How well do first-principles methods describe antipolar orthorhombic HfO2?

Volume
- expt.: 11.04 Å³/atom (diffraction)
- calculated, SevenNet-l3i5 (machine-learned potential): 11.69 Å³/atom
- calculated, the RPA on the volume (on r2SCAN's orbitals): 10.93 Å³/atom
- calculated, MACE-MPA-0 (machine-learned potential): 11.74 Å³/atom
- calculated, HSE06: 11.05 Å³/atom
- calculated, HSE06+D3: 10.85 Å³/atom
- calculated, PBE: 11.47 Å³/atom
- calculated, r²SCAN: 11.05 Å³/atom
- calculated, PET-OMAD-S (machine-learned potential): 10.85 Å³/atom
- calculated, SevenNet-0 (machine-learned potential): 11.65 Å³/atom
- calculated, MACE-MPA-0+D3(BJ) (machine-learned potential): 11.57 Å³/atom
- calculated, PBEsol: 11.3 Å³/atom
- calculated, MS-PBEl: 11.03 Å³/atom
- calculated, CHGNet 0.3.0 (machine-learned potential): 11.7 Å³/atom

Bulk modulus
- expt.: 220 GPa (at room temperature, by x-ray diffraction under pressure)
- calculated, HSE06: 241 GPa
- calculated, r²SCAN: 240 GPa